We ran r2SCAN with spin-orbit coupling on InOCl (Pmmn, No. 59) and found that its r2SCAN+SOC band gap is 3.12 eV.

We ran PBEsol on Si: the Si(001) surface with 1 Br, 1 Cl and 2 H added, structure b695f5 and found that its energy change from the start is -1.56 eV.

We ran DFT (r2SCAN) on NaVO₃·H₂O (Pna2₁, No. 33) and found that its magnetic moment is 0.00 Bohr magnetons per atom.

When TlSbF₆ (R3̄, No. 148) is calculated with PET-OMat, on slabs that it relaxed and DFT didn't, the weighted surface energy of the Wulff shape (slabs relaxed by MLIP only) is 0.08 J/m^2, the surface area contribution of the main facet family to the equilibrium morphology (slabs optimised with an ML potential alone) is 67 %, the flatness of the Wulff construction from ML-relaxed slabs without DFT relaxation is 1, the equilibrium crystal shape (ECS) elongation from MLIP-only slab relaxations is 1.52 and the Wulff shape sphericity from slabs relaxed only with a machine-learned potential is 0.88.

When the lithium strontium oxide Li₂SrO₂ (P3̄m1, No. 164) is calculated with DFT (r2SCAN), the G is 58 GPa and the Young's modulus of elasticity is 142 GPa.

We ran hybrid DFT (HSE06) on RbIO₃ (I4̄3m, No. 217) and found that its calculated direct band gap is 4.01 eV. When RbIO3 (R3m) is measured, the band gap is 4.0 eV (powder).

When the thallium magnesium chloride TlMgCl₃ (Pnma, No. 62) is calculated with r2SCAN+U, scaled to measurement, the Mn²⁺ emission energy (r2SCAN+U) is 2.13 eV.

We ran r2SCAN+rVV10 on ZrSiS₄ (P1̄, No. 2) and found that its mean atomic volume is 22.4 Å³ per atom.